Task: estimate the HSEsol result for Sr$_{3}$Ga$_{2}$O$_{6}$ [R$\bar{3}$c, rhombohedral].
Answer: calculated least direct gap 4.57 eV, density 4.79 g/cm³ and energy above competing phases 22 meV/atom

Q: What does HSE06 give for monoclinic ZnAs$_{2}$?
A: The calculated least direct gap is 0.94 eV and the calculated band gap with spin-orbit coupling is 0.92 eV.
Experiment gives it a band gap of 1.05 eV (monoclinic, exciton optical spectroscopy).

Q: What does HSE06 give for Sr$_{7}$Pa$_{4}$HfF$_{44}$ [P1, triclinic]?
A: The calculated least direct gap is 3.93 eV.

Q: What does r2SCAN give for Cu2HgSiTe2Se2 [C2]?
A: The calculated least direct gap is 0.21 eV.

Task: estimate the HSE06 result for LaSeF [P6$_{3}$/mmc, hexagonal].
Answer: calculated least direct gap 2.63 eV and calculated band gap with spin-orbit coupling 2.47 eV
Experiment gives it a band gap of 2.81 eV (powder, diffuse reflectance).

Task: estimate the HSE06 result for AgW2SbO8 [C2/m].
Answer: calculated least direct gap 3.40 eV

Task: estimate the HSE06 result for CaBi$_{2}$Te$_{4}$ [R$\bar{3}$m, rhombohedral].
Answer: calculated least direct gap 1.42 eV and calculated band gap with spin-orbit coupling 0.37 eV

Task: estimate the HSE06 result for Na$_{2}$Mg$_{3}$F$_{8}$ [C2/m, monoclinic].
Answer: calculated least direct gap 9.30 eV

Task: estimate the HSE06 result for Cs$_{3}$Mg$_{2}$Cl$_{7}$ [I4/mmm, tetragonal].
Answer: calculated least direct gap 6.24 eV

Task: estimate the HSE06 result for MgHgSi$_{2}$P$_{4}$ [I$\bar{4}$, tetragonal].
Answer: calculated least direct gap 2.21 eV and calculated band gap with spin-orbit coupling 2.19 eV

Task: estimate the HSE06 result for GaGeSe$_{3}$ [P$\bar{3}$1m, trigonal].
Answer: calculated least direct gap 1.63 eV

Q: What does HSE06 give for LiCa$_{3}$SbO$_{6}$ [R$\bar{3}$c, rhombohedral]?
A: The calculated least direct gap is 5.82 eV and the calculated band gap with spin-orbit coupling is 5.48 eV.